First-principles data

| compound | space group | case | functional | remark | cell volume per atom [A^3/atom] | experiment |
|---|---|---|---|---|---|---|
| Mg2 Nb1 Pd3 | No. 123 | - | AM05 | - | 15.5 | - |
| Ca1 F1 Mg1 O4 P1 | No. 15 | - | GGA-PBEsol | - | 11.4 | - |
| Be1 Se2 Zn1 | No. 26 | - | r²SCAN | - | 19.9 | - |
| ordered ScHf₀.₅Zr₀.₅Ti₂Sb₂ | No. 38 | - | r2SCAN+SOC | - | 20.6 | - |
| wurtz-kesterite Cu₂ZnSiS₄ | - | +2.4% biaxial strain in the (100) plane | r²SCAN | - | 18.4 | unstrained Cu2ZnSiS4 (Pmn21): volume = 18.26 Å³/atom (296 K, diffraction) |
| ordered Cs₀.₅RbNa₁.₅Sb | No. 166 | - | r2SCANh | - | 43.3 | - |
| Zn5Se3Te2 | C2/m | - | r²SCAN | - | 21.1 | - |
| Bi2 O7 Sr2 | No. 74 | -0.8% uniaxial strain along [001] | GGA-PBEsol | - | 15.0 | - |
| Cu3 Se2 | No. 155 | - | GGA-PBEsol | - | 16.2 | Cu3 Se2 (P-421m): volume = 17.56 Å³/atom (diffraction) |
| TiV2MoSe6 | R3 | - | r²SCAN | doubtful | 20.4 | - |
| K1 Li2 Sb1 | No. 166 | - | MACE-MPA-0+D3(BJ) (machine-learned potential) | - | 26.2 | - |
| Cd1 Ge1 N2 | No. 160 | - | rev-vdW-DF2 | - | 13.6 | - |
| Co3 V2 | No. 139 | - | MACE-MPA-0 (machine-learned potential) | - | 11.4 | - |
| PdIn | Pm-3m | - | HSE | - | 17.5 | - |
| Ag3 Zr2 | No. 129 | -1% biaxial strain in the (100) plane | PET-MAD-S 1.6 (machine-learned potential) | - | 19.3 | - |
| 2H-TaSe₂ | No. 194 | - | r2SCAN+D3(BJ) | - | 22.3 | volume = 21.58 Å³/atom (diffraction) |